Computed values

* monoclinic KSbSe₂ (C2/c): HSE06 theoretical bandgap energy 1.78 eV
* orthorhombic AgLaGeS₄ (Ama2): HSE06 theoretical bandgap energy 2.17 eV
* Rb2ZrSF4 (Immm): HSE06 theoretical bandgap energy 4.40 eV
* spinel tin(IV) nitride (Fd3̄m): r²SCAN theoretical bandgap energy 0.92 eV; vs experiment: band gap 1.6 eV (powder, soft X-ray absorption and emission spectroscopy)